{"formula": "GePb2SiC3Sn", "sg": "Pmm2, orthorhombic", "xc": "DFT-r2SCAN", "mean Pb–neighbor distance (2 nearest neighbors) [Å]": 2.306}
{"formula": "gallium telluride", "sg": "R3m, rhombohedral", "case": "nanosheet, 2 layers", "xc": "PBE+D3(BJ)", "remark": "doubtful", "electron affinity (EA) [eV]": 4.0}
{"formula": "tungsten disulfide", "sg": "P6_3/mmc, hexagonal", "case": "nanosheet, 3 layers", "xc": "vdW-DF", "cleaving energy [J/m²]": 0.3}
{"formula": "Cu2Sb-type manganese aluminum germanide(001) surface", "sg": "P4/nmm, tetragonal", "case": "17.5 Å film", "xc": "DFT-PBEsol", "magnetization M [μB per atom]": 0.7}
{"formula": "HfSn", "case": "thin film exposing the (11-20) face, about 8 Å thick, with Rh for the outermost Hf", "xc": "DFT-PBE", "D(E) averaged from about 0.2 eV below to about 0.2 eV above E_F [states/eV per atom]": 0.587}
{"formula": "InGaSe2", "sg": "Pm", "xc": "PBE+D3(BJ)", "formation enthalpy [eV/atom]": -0.5}
{"formula": "ordered Mo0.5W0.5Se2", "sg": "P-3m1, trigonal", "xc": "DFT (LDA)", "calculated largest gap near E_F [eV]": 0.790, "calculated HOMO-LUMO energy gap ΔE_HL [eV]": 0.790, "experimental value": "Mo0.5W0.5Se2 (monolayer, P63/mmc): optical gap 1.65 eV (monolayer, 12 K, photoluminescence)"}
{"formula": "fluorite-type NbH2", "sg": "Fm-3m", "case": "neutral Nb vacancy, 24-atom cell, Nb-rich", "xc": "SevenNet-0 (machine-learned potential)", "formation energy E_f [eV]": 1.3}
{"formula": "MnCoPdNi(110) surface", "sg": "Pmm2, orthorhombic", "case": "8.6 Å film", "xc": "DFT-PBE", "D(E) averaged from about 0.2 eV below to about 0.2 eV above E_F [states/eV per atom]": 0.951, "near-E_F spin polarization [%]": -62.04, "highest spin moment of any atom [μB]": 3.831}
{"formula": "Ge3Si2C", "sg": "P3m1", "case": "neutral C vacancy, 24-atom cell, from the pure elements", "xc": "MACE-MPA-0 (machine-learned potential)", "formation energy E_f [eV]": -1.5}
{"formula": "BiSbSeTe2", "case": "nanosheet", "xc": "r2SCAN+D3(BJ)", "remark": "doubtful", "ionization potential [eV]": 5.5}
{"formula": "M-type lutetium tantalate(010) surface", "sg": "C2/c, monoclinic", "case": "5.4 Å film", "xc": "HSE06@PBE", "ionization potential [eV]": 8.4}
{"formula": "TiNiGe(100) surface", "sg": "Pnma, orthorhombic", "case": "12.2 Å film", "xc": "DFT-PBE", "remark": "doubtful: it includes the strain energy of another functional's geometry", "surface formation energy [J/m²]": 2.4}
{"formula": "Na2AgSb", "sg": "Cmcm, orthorhombic", "xc": "PET-MAD-S 1.6 (machine-learned potential)", "cell volume per atom [A^3/atom]": 26, "experimental value": "volume 26.50 Å³/atom (diffraction)"}
{"formula": "rhodium metal(111) surface", "sg": "Fm-3m, cubic", "case": "4.4 Å film", "xc": "DFT-PBEsol", "D(E) averaged from about 0.2 eV below to about 0.2 eV above E_F [states/eV per atom]": 1.862}
{"formula": "NbW2Mo2C5", "sg": "P3m1, trigonal", "case": "point defect Ti_W (site 2 of 2), 1 in 8", "xc": "DFT-PBEsol", "D(E) averaged from about 0.4 eV below to about 0.4 eV above E_F [states/eV per atom]": 0.383}
{"formula": "AlNbN2", "sg": "R-3m, rhombohedral", "xc": "DFT (LDA)", "formation enthalpy [eV/atom]": -1.5}
{"formula": "beta-antimony(III) oxide(001) surface", "case": "5.4 Å film", "xc": "MACE-MPA-0+D3(BJ) (machine-learned potential)", "surface formation energy [J/m²]": 0.8}
{"formula": "Zn2PBr", "sg": "P3m1", "case": "sheet, 2 layers", "xc": "DFT-HSE06", "electron affinity (EA) [eV]": 3.5}
{"formula": "Au", "sg": "Fm-3m", "case": "(110) surface, 10.1 Å film", "xc": "r2SCAN+SOC", "electron work function [eV]": 5.0, "experimental value": "work function 5.2 eV (fcc, single crystal, (110) face)"}
{"formula": "SnGeSb4Se8", "case": "sheet", "xc": "PBE+D3(BJ)", "remark": "doubtful: it includes the strain energy of another functional's geometry", "formation enthalpy [eV/atom]": -0.2}
{"formula": "ordered Mg0.5Zn0.5GeO3", "sg": "R3, rhombohedral", "xc": "MACE-MPA-0 (machine-learned potential)", "cell volume per atom [A^3/atom]": 10}
{"formula": "ordered HfSi0.75Ge0.25O4", "sg": "P-43m, cubic", "xc": "DFT-PBEsol", "remark": "doubtful", "direction-averaged hole mass m_h (harmonic mean) [m0]": 2.215}
{"formula": "NaInF4", "sg": "R-3m", "xc": "DFT-PBE", "K_0 [GPa]": 61}